{"formula": "alpha-Sr2CrO4", "sg": "I4/mmm, #139", "xc": "DFT-PBEsol", "magnetization M [μB/atom]": 0.3}
{"formula": "CoMg3ZnO5", "sg": "Imm2", "xc": "DFT-PBE", "magnetization M [μB/atom]": 0.3}
{"formula": "rhombohedral MnNiTe2", "sg": "R3m, #160", "case": "2D slab, 1-layer", "xc": "rev-vdW-DF2", "magnetization M [μB/atom]": 0.9}
{"formula": "HfVS4", "sg": "C2/m", "case": "sheet, 1 layer", "xc": "DFT-PBEsol", "magnetization M [μB/atom]": 0.2}
{"formula": "orthorhombic CoFe", "sg": "Cmme, #67", "case": "(001) face, 7.9 Å thick film", "xc": "WC", "magnetization M [μB/atom]": 2.2}
{"formula": "Fe2SeTe", "sg": "P-6m2", "case": "(11-20) surface, 8.0 Å film", "xc": "DFT-PBE", "magnetization M [μB/atom]": 1.8}
{"formula": "CdCl2-type nickel chloride", "case": "2D slab, 3 layers thick", "xc": "DFT (LDA)", "magnetization M [μB/atom]": 0.7}
{"formula": "hexagonal FeBC", "sg": "P63mc, #186", "case": "(10-10) face, 9.4 Å thick film", "xc": "DFT-PBEsol", "remark": "doubtful: the cells may differ in a second way, such as a distortion that only some of them made, so their differences needn't come from the stated change", "magnetization M [μB/atom]": 0.9}
{"formula": "tetragonal Co3Ag", "sg": "I4/mmm, #139", "case": "(100) face, 7.4 Å thick film", "xc": "PW91", "magnetization M [μB/atom]": 1.3}
{"formula": "TiNbO4", "case": "(100) film, about 10 Å thick ({110} on the underlying tetragonal axes), with Se for the outermost O", "xc": "DFT-PBE", "magnetization M [μB/atom]": 0.1}
{"formula": "hexagonal MgGdGa", "sg": "P-62m, #189", "case": "(10-10) face, 18.8 Å thick film", "xc": "DFT-PBEsol", "magnetization M [μB/atom]": 2.4}
{"formula": "hexagonal MnFeAs", "sg": "P-62m, #189", "xc": "DFT-PBE", "magnetization M [μB/atom]": 1.5}
{"formula": "tetragonal MnCoFe5Ni", "sg": "P4/mmm, #123", "xc": "DFT-PBEsol", "magnetization M [μB/atom]": 1.9}
{"formula": "orthorhombic Fe4Ni", "sg": "Fmmm, #69", "xc": "DFT-PBEsol", "magnetization M [μB/atom]": 2.1, "lab value": "Fe0.8Ni0.2 (alloy): saturation moment per atom 2.22 μB"}
{"formula": "nickel (Ni)", "xc": "WC", "magnetization M [μB/atom]": 0.6, "lab value": "saturation moment per atom 0.606 μB (extrapolated to 0 K)"}
{"formula": "TiAu", "case": "slab cut parallel to the (110) plane, roughly 7 Å in thickness, outermost Au sites occupied by Pt", "xc": "DFT-PBE", "magnetization M [μB/atom]": 0.2}
{"formula": "cubic MoRu", "sg": "Pm-3m, #221", "xc": "DFT-PBE", "magnetization M [μB/atom]": 0.3}
{"formula": "tetragonal LaMn2Si2", "sg": "I4/mmm, #139", "xc": "BLYP", "magnetization M [μB/atom]": 0.7, "lab value": "net moment 0.688 μB/atom (give or take 0.08, the ferromagnetic component of a canted order, at 3 K, by neutron diffraction, on a powder)"}
{"formula": "tetragonal rutile vanadium dioxide", "xc": "PBEsol+U", "magnetization M [μB/atom]": 0.3}
{"formula": "monoclinic FeNi2Br6", "sg": "C2/m, #12", "xc": "rev-vdW-DF2", "magnetization M [μB/atom]": 0.9}
{"formula": "rhombohedral sodium ferrite (NaFeO2)", "sg": "R-3m, #166", "case": "(11-20) face, 5.7 Å thick film", "xc": "DFT (LDA)", "magnetization M [μB/atom]": 0.5}
{"formula": "orthorhombic CrCTe", "sg": "Pmn21, #31", "xc": "AM05", "magnetization M [μB/atom]": 0.7}
{"formula": "RhCo2", "sg": "P-3m1", "case": "(10-10) surface, 11.3 Å film", "xc": "DFT-PBE", "magnetization M [μB/atom]": 1.4}
{"formula": "rhombohedral Sr3CdIrO6", "sg": "R-3c, #167", "xc": "DFT-HSE06", "magnetization M [μB/atom]": 0.1}